Simulation summary

At the PET-OMat-S (machine-learned potential) level, TiNb2Ru4Al (space group R-3m, #166) shows a volume of 15 Å^3/atom.
According to DFT-HSE06, MgPd4O8 (space group R-3m, #166) has a volume of 12 Å^3/atom.
According to DFT-HSE06, ScNi3Ga2 (space group P63/mmc, #194) (uniaxial [0001] strain of -1%) has a volume of 13 Å^3/atom.
At the MACE-MPA-0 (machine-learned potential) level, Pb3Zn2S5 (space group I4/mmm, #139) shows a volume of 24 Å^3/atom.
At the MACE-MPA-0+D3(BJ) (machine-learned potential) level, C30H15IN9 (space group P1, #1) (at a pressure of 4 GPa) (remark: doubtful: the cell isn't fully relaxed) shows a volume of 10 Å^3/atom. Experimentally, C30H15IN9 (P1) at ambient pressure has a volume of 12.48 Å³/atom (293 K, diffraction).
According to DFT-r2SCAN, Na2AgTlF6 (space group R3) (-3% biaxial strain in the (11-20) plane) has a volume of 14 Å^3/atom.
At the rev-vdW-DF2 level, HfZrTiS6 (space group Cm) shows a volume of 21 Å^3/atom.
At the rev-vdW-DF2 level, MoReS4 (space group P21/m, #11) (at a pressure of 2 GPa) shows a volume of 17 Å^3/atom.
According to DFT-PBEsol, Fe5B2Si (space group I4/mcm, #140) (at a pressure of 3 GPa) has a volume of 9 Å^3/atom.
At the DFT-r2SCAN level, Sr4Zr3TiO12 (space group P4/mmm) (at 2 GPa) shows a volume of 14 Å^3/atom.
At the PET-OMat-S (machine-learned potential) level, Fe5Ni6Al (space group Immm, #71) (uniaxial [001] strain of +0.75%) shows a volume of 11 Å^3/atom.
According to DFT-PBEsol, C40 TiSi2 (space group P6222, #180) ((10-10) biaxial strain, ε = -2%) has a volume of 13 Å^3/atom. Experimentally, unstrained TiSi2 (Fddd) has a volume of 14.14 Å³/atom (diffraction).
According to DFT-HSE06, CaBi2TiO6 (space group R3, #146) has a volume of 14 Å^3/atom.
At the SCAN+rVV10 level, SnSi3 (space group Pmmn, #59) shows a volume of 23 Å^3/atom.
According to PET-OMAD-S (machine-learned potential), Cu2PbAs2 (space group I-42d) has a volume of 21 Å^3/atom.
According to DFT-PBEsol, NaAg2GeSi (space group I4mm, #107) has a volume of 19 Å^3/atom.